Crystal  Space group  System  Theory  Remark  Result  measured
ReO3-type tungsten trioxide  -  (110) biaxial strain, ε = -0.75%  GGA-PBE  -  volume 14.0 Å³ per atom  unstrained WO3 (P21/c): volume = 13.24 Å³/atom (diffraction)
TaNb  P4/nmm  -  MACE-MPA-0 (machine-learned potential)  without LO-TO splitting  highest zone-center phonon frequency 205 cm⁻¹  -
cubic cadmium fluoride  -  at 4 GPa  r2SCAN meta-GGA  -  lattice constant a 5.346 Å; density 6.540 g/cm³; mean distance to the nearest neighbour 2.315 Å; shortest distance from Cd to its first shell of neighbours 2.315 Å; longest distance from Cd to its first shell of neighbours 2.315 Å; change in volume -3.178 %  CdF2 (CaF2 type, Fm-3m) at ambient pressure: a = 5.41 Å; CdF2 (fluorite, Fm-3m) at ambient pressure: density = 6.386 g/cm³ (295 K, X-ray)
In  Fm-3m  -  vdW-DF-cx  doubtful  mean Fermi velocity 14.12 10⁵ m/s  -
ordered Ga0.4Al0.6P0.6As0.4  R3m  (0001) biaxial strain, ε = -0.75%  PET-OMat-S (machine-learned potential)  -  volume 21.7 Å³ per atom  -
Co3Fe2Ni3  P4mm  -  SCAN  -  net magnetic moment 1.65 μB per atom  -
Ni3SeO6  R3  -  PET-OMat-S (machine-learned potential)  -  elastic constant C44 74.09 GPa; Poisson's ratio (Hill average) 0.282; longitudinal speed of sound in a polycrystal 6.814 km/s; transverse speed of sound in a polycrystal 3.757 km/s; elastic Debye temperature 577.6 K  -
Mg3Zn3S5Se  P3m1  -1.5% uniaxial strain along [11-20]  HSE06@PBE  -  computed band gap 2.82 eV  -